When rock-salt InSe (space group Fm-3m) (+2.25% biaxial strain in the (001) plane) is calculated with HSE06 hybrid DFT, the V/N is 25.6 Å³/atom.
We ran MACE-MPA-0 (machine-learned potential) on HfZrPt$_2$Ga$_4$ (space group Amm2, No. 38) (at 12 GPa) and found that its V/N is 15.9 Å³/atom.
Experiment gives MnFe2Si (Fm-3m) a volume of 10.92 Å³/atom (diffraction). We ran HSE06 hybrid DFT on MnFe2Si (space group Fm-3m) (remark: doubtful) and found that its V/N is 12.4 Å³/atom.
We ran PET-MAD-S 1.6 (machine-learned potential) on Sr3AsBr3 (space group Pm-3m) and found that its V/N is 34.9 Å³/atom.
We ran r2SCAN meta-GGA on Al$_5$P$_3$AsSb (space group R3m, No. 160) and found that its V/N is 22.6 Å³/atom.
In the lab, Al2Cu (I4/mcm) shows a volume of 14.96 Å³/atom (diffraction). When theta-Al$_2$Cu is calculated with r2SCAN meta-GGA, the V/N is 14.4 Å³/atom.
We ran GGA-PBEsol on Ni3PdZn4As4 (space group P-43m) and found that its V/N is 15.2 Å³/atom.
When NaMoGa2F6 (space group Fm-3m) is calculated with r2SCAN meta-GGA, the V/N is 15.2 Å³/atom.
We ran PET-OMAD-S (machine-learned potential) on CdHfF$_6$ (space group Fm-3m, No. 225) (at 16 GPa) and found that its V/N is 16.1 Å³/atom.
When NaBaHgAs (space group F-43m, No. 216) is calculated with r2SCAN meta-GGA, the V/N is 29.2 Å³/atom.
When Sc$_3$HfZr$_2$P$_6$ (space group C2/m, No. 12) is calculated with MACE-MPA-0 (machine-learned potential), the V/N is 18.2 Å³/atom.
We ran SevenNet-l3i5 (machine-learned potential) on In2GaAl3P6 (space group P31m) and found that its V/N is 22.6 Å³/atom.
When CSbO$_3$ (space group R-3m, No. 166) is calculated with r²SCAN+D3(BJ)-ATM, the V/N is 12.9 Å³/atom.
When Ru$_5$Cu$_3$ (space group P-6m2, No. 187) is calculated with r2SCAN meta-GGA, the V/N is 13.0 Å³/atom.
When Ca8Zn3Ag (space group P422) is calculated with r²SCAN+SOC, the V/N is 31.0 Å³/atom.
When Cu$_2$HgTiS$_4$ (space group I-42m, No. 121) is calculated with PET-MAD-S 1.6 (machine-learned potential), the V/N is 20.2 Å³/atom.
When ordered In$_{0.5}$Al$_{0.5}$P (space group R3m, No. 160) ((11-20) in-plane biaxial strain of +2%) is calculated with PET-OMat-S+D3(BJ) (machine-learned potential), the V/N is 23.4 Å³/atom.
When unstrained Cu2HgGeS4 (I-42m) is measured, the volume is 19.84 Å³/atom (diffraction). When stannite-type Cu$_2$HgGeS$_4$ ((110) in-plane biaxial strain of -0.5%) is calculated with PET-OMAD-S (machine-learned potential), the V/N is 19.3 Å³/atom.
When Mg$_4$GaSn (space group P4/mmm, No. 123) is calculated with rVV10, the V/N is 24.9 Å³/atom.
We ran PET-OMAD-S+D3(BJ) (machine-learned potential) on BiSb$_3$Se$_4$Te$_2$ (space group Cm, No. 8) and found that its V/N is 26.8 Å³/atom.
We ran vdW-DF-C09 on K$_2$NaLiSSe (space group Pmm2, No. 25) and found that its V/N is 24.9 Å³/atom.
When Cu$_2$Te$_2$S (space group C2/m, No. 12) ((001) in-plane biaxial strain of +1.5%) is calculated with SOGGA, the V/N is 21.7 Å³/atom.
When NbVAl$_6$ (space group P4/mmm, No. 123) is calculated with r²SCAN-L, the V/N is 15.0 Å³/atom.
When MoTe2 (P63/mmc) is measured, the volume is 24.96 Å³/atom (diffraction). We ran r²SCAN+rVV10 on MoTe$_2$ (molybdenum ditelluride) (space group P6$_3$mc, No. 186) and found that its V/N is 26.1 Å³/atom.